Simulation summary

Formula; Symmetry; Case; Functional; Remark; Result; lab value
Zr2Ga3; Fdd2, No. 43; (120)-oriented surface; r2SCAN+rVV10; -; workfunction 4.40 eV; -
Ti5VC3; C2/m; -; r2SCAN meta-GGA; -; enthalpy of formation -0.70 eV atom⁻¹; -
Ti5Nb5Ge6; Amm2, No. 38; (100)-oriented surface; r2SCAN meta-GGA; -; molecular NH3 adsorption energy (DFT, r2SCAN) -1.11 eV; -
CaNiAl9; P63/mmc, No. 194; -; r2SCAN meta-GGA; -; incompressibility 80 GPa; -
Sc2TiN3; Immm, No. 71; -; r2SCAN meta-GGA; -; "modulus of rigidity (G) 186 GPa; Young's modulus of elasticity 443 GPa"; -
SrAu2Ga2; P4/nmm, No. 129; -; r2SCAN meta-GGA; -; volume per atom 21.4 Å³ per atom; -
ZrTi2Bi; Cmcm; -; r2SCAN meta-GGA; -; magnetic moment per atom 0.00 μ_B/atom; -
BaPbOTe; C2/m, No. 12; (001)-oriented surface; r2SCAN meta-GGA; on (001), next to Ba, O and Pb; dissociative chemisorption energy of H2 with fragments on neighbouring sites at the r²SCAN level 0.99 eV; -
MnZrO3; R3c; (11-20) surface; r2SCAN meta-GGA; -; E_vac − E_VBM 5.04 eV; -
CuGe2As3; Cc, No. 9; -; r2SCAN meta-GGA; -; enthalpy of formation -0.07 eV atom⁻¹; -
octasulfur monoxide; Pca21, No. 29; -; r2SCAN meta-GGA; -; volume per atom 25.6 Å³ per atom; volume 23.66 Å³/atom (diffraction)
Zn4Fe4Rh3SiO16; P-1, No. 2; -; HSE06 hybrid DFT; -; calculated VBM–CBM gap 1.10 eV; -
Cu16Zn7NiSn8S32; P1; -; r2SCAN meta-GGA; -; "maximum local moment m_max 1.25 μB; μ_0M 0.00 T; E(lowest non-FM order) − E(FM) -2 meV per magnetic atom"; -
HgSnBi2; I-42d, No. 122; -; r2SCAN+rVV10; -; "ρ 8.08 g/cc; E_compound − E_competing phases 144 meV atom⁻¹; energy of cohesion 2.15 eV atom⁻¹; electronic DOS g(E_F) 0.15 per eV per atom"; -
Chevrel-phase NaMo6Se8; -; -; DFT-LDA; -; incompressibility 61 GPa; -
zinc-blende CoO; F-43m; -; r2SCAN+U; -; volume per atom 11.9 Å³ per atom; CoO (Fm-3m): volume 9.71 Å³/atom (diffraction)